Simulation summary

We ran r2SCAN on gamma-Si3N4 in Fd-3m and found that its volume is 8.2 Å³ per atom. As measured, Si3N4 (P63/m) has a volume of 10.40 Å³/atom (295 K, diffraction).

When Pd2LiBi in Pm-3m, #221 is calculated with PBEsol, the volume is 16.6 Å³ per atom.

When Ag9InSn2 in P-6m2, #187 is calculated with PBE, the volume is 19.9 Å³ per atom.

We ran PET-OMat-S (machine-learned potential) on pyrochlore-type La2Zr2O7 (-0.5% uniaxial strain along [111]) and found that its volume is 14.5 Å³ per atom. As measured, unstrained La2Zr2O7 (Fd-3m) has a volume of 14.35 Å³/atom (diffraction).

When BaPbZr2O6 in Amm2, #38 (-3% biaxial strain in the (100) plane, other dimensions held) is calculated with PET-OMAD-S+D3(BJ) (machine-learned potential), the energy relative to the unstrained cell is 32.72 meV/atom and the mean in-plane stress, positive in tension is -13.35 GPa.

When fluorite-type NiSi2 (-3% uniaxial strain along [001]) is calculated with GFN1-xTB (tight binding), the energy relative to the unstrained cell is 1.058 meV/atom and the uniaxial stress, positive in tension is -0.394 GPa.

We ran PBEsol on TiPtSi in Pnma, #62 (+1% biaxial strain in the (001) plane) and found that its volume is 14.7 Å³ per atom.

When Hf2Ti3N5 in R-3m, #166 is calculated with PBEsol, the computed band gap is 0.00 eV.